DFT results

Crystal  Space group  Case  Method  Remark  Result  lab value
WMo₂Ru₃  P-6m2  -  WC  doubtful: it includes the strain energy of another functional's geometry  E_f 0.08 eV atom⁻¹  -
Mg₇CuO₈  R-3m  under 10 GPa pressure  PBEsol+DMFT  -  largest paramagnetic-state d-shell local moment at long times 0.920 Bohr magnetons; max. d-shell μ_inst 0.960 Bohr magnetons  -
L12 Ni₃Al  -  -1.6% [111] uniaxial strain  PBEsol  -  magnetization M 0.17 μ_B/atom  unstrained Ni3Al (L12, Pm-3m): saturation moment per atom 0.0575 μB
MgCdZnTe₃  P6₃mc  -  BLYP  -  E_f -0.68 eV atom⁻¹  -
LiIr2AgO6  R3  -  MACE-MPA-0 (machine-learned potential)  -  Hill-averaged shear modulus GH 53.92 GPa; Hill-averaged Young's modulus 145.4 GPa; elastic tensor component C11 257.6 GPa; elastic tensor component C12 138.1 GPa; elastic tensor component C13 133.4 GPa; elastic tensor component C33 164.1 GPa  -
Sn₃PtS₆Se₂  P3m1  -  r2SCAN+D3(BJ)  -  directionally averaged hole effective mass (harmonic mean) 1.625 m₀  -
C₅H₁₀N₂Te₂  C2/c  under 6 GPa pressure  HSE06+D3(BJ)  -  computed lowest direct bandgap 2.008 eV; directionally averaged hole effective mass (harmonic mean) 0.650 m₀  -
Fe₅Ir  Amm2  -  PBEsol  doubtful  cell volume per atom 10.8 Å³/atom  -
AuAlSnSe₄  I-4  -  MACE-MPA-0 (machine-learned potential)  without LO-TO splitting  highest Γ-point phonon frequency 315 cm^-1  -
Zr₂InN MAX phase  -  biaxial ε∥ = -0.8%, (0001) plane  HISS  -  computed Eg 0.00 eV  -
NpS  Fm-3m  -  LDA+SOC  -  average DOS within approximately ±0.2 eV of the Fermi level 2.676 states/eV per atom; maximum local spin moment 2.556 Bohr magnetons; largest orbital moment magnitude on any atom 2.650 Bohr magnetons  ordered moment 0.9 μB (for Np)
MnFePd2Ni4  P4/mmm  -0.5% biaxial strain in the (001) plane  optB88-vdW  -  average DOS within approximately ±0.2 eV of the Fermi level 0.735 states/eV per atom; DOS spin polarization near EF -40.68 %; maximum local spin moment 3.434 Bohr magnetons  -
W₂Mo₂Se₃Te₅  Cm  under 4 GPa pressure  HSE06  -  computed Eg 0.98 eV  -
SrNiMnGe2  I-4m2  -  PBEsol  -  lattice parameter a 4.131 Å; lattice parameter c 10.50 Å; theoretical density 6.421 g/cc; average distance from each atom to its closest neighbor 2.569 Å; shortest Ge–X distance (X in the first shell) 2.401 Å; maximum distance from Ge to its first-shell neighbors 2.401 Å  -
K2ZrPoO6  Fm-3m  -  r²SCAN  doubtful  directionally averaged hole effective mass (harmonic mean) 1.477 m₀  -
KSrP  P4/nmm  -  PBEsol  -  directionally averaged hole effective mass (harmonic mean) 0.874 m₀; elastic tensor component C11 39.83 GPa; elastic tensor component C12 2.05 GPa; elastic tensor component C13 17.07 GPa; elastic tensor component C33 34.75 GPa  -